Formula  Symmetry  Case  Functional  Remark  Result  observed
AlBMn6Sb  #174  ferromagnetic (0001) planes stacked antiferromagnetically  SCAN  -  average DOS within approximately ±0.2 eV of the Fermi level 0.603 states/eV per atom; DOS spin polarization near E_F -21.37 %; largest atomic spin magnetic moment 3.495 μ_B  -
Ga3InNSb3  #160  -  GGA-PBE  -  average DOS within approximately ±0.2 eV of the Fermi level 0.425 states/eV per atom  -
palladium silicide  #194  6 GPa  DFT-LDA  -  average DOS within approximately ±0.2 eV of the Fermi level 0.460 states/eV per atom  -
Cu  Fm-3m  at 7.5 GPa  GGA-PBE  -  average DOS within approximately ±0.2 eV of the Fermi level 0.290 states/eV per atom; ⟨v_F⟩ 11.03 10⁵ m/s  -
Li2Se2V  #115  -  DFT-LDA  -  average DOS within approximately ±0.2 eV of the Fermi level 0.536 states/eV per atom; DOS spin polarization near E_F 79.09 %; largest atomic spin magnetic moment 2.322 μ_B  -
B8 iron(II) oxide  #194  +4.5% [11-20] uniaxial strain, lateral dimensions fixed  DFT-LDA  -  average DOS within approximately ±0.2 eV of the Fermi level 0.912 states/eV per atom; ⟨v_F⟩ 1.791 10⁵ m/s; largest atomic spin magnetic moment 3.252 μ_B  FeO (Fm-3m): ordered moment 4.03 μB (for Fe, for the composition Fe₀.₉₉O, at 8 K, by neutron diffraction, on a powder)
FePt3Zr2  #166  -  GGA-PBEsol  -  average DOS within approximately ±0.2 eV of the Fermi level 1.025 states/eV per atom; DOS spin polarization near E_F -41.68 %; largest atomic spin magnetic moment 2.318 μ_B  -
L12 InPt3  -  -  MS2  doubtful  average DOS within approximately ±0.2 eV of the Fermi level 0.720 states/eV per atom; ⟨v_F⟩ 4.019 10⁵ m/s  -
In2AsN  P-4m2  -  r2SCAN+rVV10  doubtful  average DOS within approximately ±0.2 eV of the Fermi level 0.090 states/eV per atom  -
TaNbO4  Cmmm  -  revTPSS  -  average DOS within approximately ±0.2 eV of the Fermi level 0.472 states/eV per atom  -
Co3Pd  #123  -  PW91  -  average DOS within approximately ±0.2 eV of the Fermi level 1.220 states/eV per atom; ⟨v_F⟩ 2.868 10⁵ m/s; DOS spin polarization near E_F -73.12 %; largest atomic spin magnetic moment 1.744 μ_B  -
Al4Sn  #139  -  DFT-LDA  doubtful  average DOS within approximately ±0.2 eV of the Fermi level 0.394 states/eV per atom  -